How well do first-principles methods describe Sb2N5F11 (C2/c)?

### Volume
| source | value | notes |
|---|---|---|
| measured | 15.47 Å³/atom | diffraction |
| r2SCAN+rVV10 | 14.01 Å³/atom | calculated |